Simulation summary

* TiTa in Pmm2: r²SCAN (remark: doubtful: it includes the strain energy of another functional's geometry) formation energy 0.11 eV/atom
* ordered HfS0.5Se1.5 in P3m1, +1.2% uniaxial strain along [11-20]: LDA calculated band gap 0.20 eV [observed: unstrained HfS0.5Se1.5 (alloy, P-3m1): band gap 1.35 eV (300 K, optical absorption edge)]
* SnGeSeTe in Pm: HSE06@PBE calculated band gap 0.63 eV
* ThRu3Si2 in P6/mmm: rVV10 density of states within about 0.2 eV of the Fermi level 0.636 states/eV per atom
* Zr2CSn MAX phase, -0.75% biaxial strain in the (0001) plane: r²SCAN volume 17.9 Å³/atom
* PbCd3Se2Te2 in Pm, -0.8% biaxial strain in the (010) plane: GGA-PBE volume 35.0 Å³/atom
* Ir3NiSi4 in R3: GGA-PBEsol formation energy -0.62 eV/atom
* Heusler FeCo2Ge: GGA-PBEsol (remark: doubtful) density of states within about 0.2 eV of the Fermi level 0.827 states/eV per atom, spin polarisation near the Fermi level -53.30 %
* ordered RuGe0.25Si0.75 in P21: r²SCAN (remark: doubtful: the gap is so narrow that the bands may be inverted) hole mass (harmonic mean over directions) 1.130 m_e
* YScGaN3 in Imm2, at 15 GPa: GGA-PBEsol hole mass (harmonic mean over directions) 0.466 m_e
* TiO2 in P3221, +0.75% biaxial strain in the (0001) plane: GFN1-xTB (tight binding) (remark: doubtful) hole mass (harmonic mean over directions) 2.652 m_e [observed: unstrained TiO2 (anatase, I41/amd): hole mass 0.8 m_e (298 K)]
* ordered WSe1.25Te0.75 in P3m1, -1.2% biaxial strain in the (0001) plane: PBE+D3(BJ) lattice constant a 3.320 Å, lattice constant c 26.40 Å, density 9.971 g/cm³, mean distance to the nearest neighbour 2.580 Å, shortest distance from Se to its first shell of neighbours 2.534 Å, longest distance from Se to its first shell of neighbours 2.545 Å
* Pb4Sn3Se7 in R-3m, R-3m order with 29% unlike pairs: LDA volume 26.7 Å³/atom
* SnGe2Si3N8 in C2/m: GGA-PBEsol bulk modulus 255 GPa
* BaSrMoWO8 in I-4, on the lattice of BaCaMoWO8: HSE calculated smallest direct gap 5.549 eV
* Ge2PBr, two-dimensional structure, -1% biaxial strain in its plane: MACE-MPA-0 (machine-learned potential) (remark: without LO-TO splitting) highest zone-center phonon 358 cm-1
* RuPdPtNi in Pmmm: SevenNet-0 (machine-learned potential) bulk modulus 223 GPa
* BaSrHfTiO6 in Pmmm, -2% uniaxial strain along [001]: PBE+U calculated smallest direct gap 2.633 eV
* HfPtS2Te2 in Pm: rev-vdW-DF2 shortest distance from S to its first shell of neighbours 2.477 Å, longest distance from S to its first shell of neighbours 2.615 Å
* orthorhombic SrZrO3 in Pnma, -1.5% uniaxial strain along [010]: PET-OMat-S+D3(BJ) (machine-learned potential) volume 13.8 Å³/atom [observed: unstrained SrZrO3 (Pnma): volume 13.79 Å³/atom (diffraction)]
* cubic CaZrO3 in Pm-3m, at 1.5 GPa: r²SCAN volume 13.8 Å³/atom [observed: CaZrO3 (Pm-3m) at ambient pressure: volume 12.99 Å³/atom (diffraction)]
* Co3Ni4Sn4 in P3m1: r²SCAN (remark: doubtful: it includes the strain energy of another functional's geometry) formation energy 0.06 eV/atom
* TaNbSi2 in R-3m: PET-MAD-S 1.6 (machine-learned potential) shear modulus (Hill average) 65.51 GPa, Young's modulus (Hill average) 172.1 GPa, elastic constant C11 241.7 GPa, elastic constant C12 86.30 GPa, elastic constant C13 133.9 GPa, elastic constant C33 194.9 GPa
* LaYGa2O6 in P4/mmm: SevenNet-0 (machine-learned potential) bulk modulus 180 GPa